First-principles data

formula & symmetry & system & method & remark & result & observed \\
\hline
Ba$_{4}$CuAgIn$_{2}$O$_{8}$ & I4/mmm, no. 139 & - & MACE-MPA-0 (machine-learned potential) & - & volume 20.5 A^3/atom & - \\
Sc2InGa2N5 & R3m & - & MACE-MPA-0 (machine-learned potential) & - & volume 11.1 A^3/atom & - \\
Cu$_{2}$CdSnSe$_{4}$ & Pmm2, no. 25 & - & DFT-r2SCAN & - & volume 24.7 A^3/atom & Cu2CdSnSe4 (I-42m): volume 24.26 Å³/atom (diffraction) \\
Te$_{2}$O$_{3}$F$_{2}$ & P-1, no. 2 & - & rev-vdW-DF2 & - & calculated E$_{g}$^dir 3.233 eV & - \\
Fe6Ga2N & Fm-3m & - & MACE-MPA-0 (machine-learned potential) & doubtful: the cell is unstable against strain in DFT & bulk modulus 182 GPa & - \\
CSe$_{2}$ & P4$_{2}$/mnm, no. 136 & initialized in the P41212 phase & r2SCAN+D3(BJ) & - & volume 30.5 A^3/atom & - \\
Ni$_{2}$AgCu$_{6}$Sn$_{3}$ & Imm2, no. 44 & - & DFT-r2SCAN & - & a-axis lattice constant 3.907 angstrom; unit-cell parameter b 3.910 angstrom; c-axis lattice parameter 22.28 angstrom; mass density 9.395 g cm⁻³; average nearest-neighbor distance 2.663 angstrom; shortest Ag–neighbor distance in the first coordination shell 2.753 angstrom & - \\
CdAuF$_{5}$ & P-1, no. 2 & -0.75% (001) biaxial strain & G0W0+BSE & - & E$_{b}$ (lowest direct exciton) 4.353 eV; E$_{opt}$ (first bright exciton) 5.577 eV; refractive index n at 589 nm with electron-hole interaction 1.531 & - \\
Al$_{6}$PSb$_{5}$ & Pmmm, no. 47 & at 6 GPa & DFT-r2SCAN & - & N(E) within ~0.4 eV of E$_{F}$ 0.421 states/eV per atom & - \\
BaSrAl$_{4}$S$_{8}$ & C222, no. 21 & -2% (100) biaxial strain & PET-MAD-S 1.6 (machine-learned potential) & - & volume 24.0 A^3/atom & - \\
NiPd2Fe & P4/mmm & +1% biaxial strain in the (001) plane & DFT-HSE06 & - & calculated energy gap 0.00 eV & - \\
In$_{3}$GaP$_{3}$Sb & Cm, no. 8 & - & DFT-PBEsol & - & formation energy -0.14 eV per atom & - \\
CrInTe$_{4}$ & P2/m, no. 10 & - & DFT (LDA) & - & magnetic moment per atom 0.00 μB per atom & - \\
SbTeSe$_{3}$ & P2$_{1}$/m, no. 11 & at 6 GPa & DFT-PBEsol & - & volume 23.8 A^3/atom & - \\
RuPtRhAl & F-43m, no. 216 & - & DFT-r2SCAN & doubtful: the average over energy may be far from the value at the Fermi level itself, and can even change the other way & N(E) within ~0.2 eV of E$_{F}$ 1.410 states/eV per atom & - \\
LiCu$_{3}$ZrTe$_{4}$ & P-43m, no. 215 & applied [001]–[110] shear of +1.2% & HSE03 & - & calculated E$_{g}$^dir 2.462 eV; median optical transition energy 4.846 eV & - \\
NbMoSi & Pnma, no. 62 & - & DFT-r2SCAN & - & longest Mo bond length in the first coordination shell 3.029 angstrom & - \\
Hf4Ru5In & P4/mmm & - & DFT-HSE06 & - & formation energy -0.88 eV per atom & - \\
CdPd$_{2}$Ag & Fm-3m, no. 225 & - & DFT-r2SCAN & - & mass density 10.92 g cm⁻³; average nearest-neighbor distance 2.776 angstrom; a-axis lattice constant 6.411 angstrom; ⟨d⟩ from the Cd site to its 8 NNs 2.776 angstrom & - \\
TiTaNb & P3m1 & - & DFT-PBEsol & - & bulk modulus 167 GPa & - \\
Xe & Im-3m & at 1.5 GPa & HSE06+D3 & - & strong optical absorption onset E$_{onset}$ at 10 μm⁻¹ 8.271 eV; reflectance at 589 nm 5.326 %; optical constant n at 589 nm 1.600; k at 589 nm 0.000; optical constant n at 193 nm 1.817; k at 193 nm 0.000 & Xe (solid, Fm-3m) at ambient pressure: refractive index 1.443 (at 546.1 nm, solid at the triple point) \\
SrNiSn$_{2}$Ge & I4mm, no. 107 & - & optB88-vdW & - & N(E) within ~0.2 eV of E$_{F}$ 0.307 states/eV per atom & - \\
CdHg3Te4 & I-42m & -2% biaxial strain in the (100) plane & DFT-HSE06 & - & volume 34.7 A^3/atom & - \\
CdPb$_{4}$Te$_{2}$Se$_{3}$ & Cm, no. 8 & - & DFT-HSE06 & - & formation energy -0.52 eV per atom & - \\
Mg$_{2}$Zn$_{3}$S$_{2}$Te$_{3}$ & R3m, no. 160 & -3% [1-100] uniaxial strain & DFT-HSE06 & - & average transverse strain 0.913 % & - \\
CaLa$_{2}$Zn$_{6}$ & P6/mmm, no. 191 & - & LDA+U+SOC & - & N(E) within ~0.2 eV of E$_{F}$ 0.742 states/eV per atom & - \\
PtPdV6Si4 & Pm & - & DFT-r2SCAN & - & N(E) within ~0.4 eV of E$_{F}$ 0.659 states/eV per atom & - \\
Hf2NbSnS8 & P2/m & +1% uniaxial strain along [001] & r2SCAN+D3(BJ) & - & volume 21.9 A^3/atom & - \\
Pb$_{2}$SeTe & - & isolated sheet & DFT-r2SCAN & - & harmonic average of the effective mass of holes over crystal directions 0.239 m_0 & - \\
Pd$_{4}$Ag$_{2}$MgZn & P4/mmm, no. 123 & - & DFT-HSE06 & - & lowest zone-center optical phonon frequency (negative if imaginary) 84.85 cm^-1 & - \\
MnFeCd & Pnma, no. 62 & - & DFT-r2SCAN & - & formation energy 0.23 eV per atom & - \\
Ca$_{2}$B$_{2}$SiO$_{7}$ & P-42$_{1}$m, no. 113 & - & SCAN & - & CBM effective mass 0.56 m_0 & - \\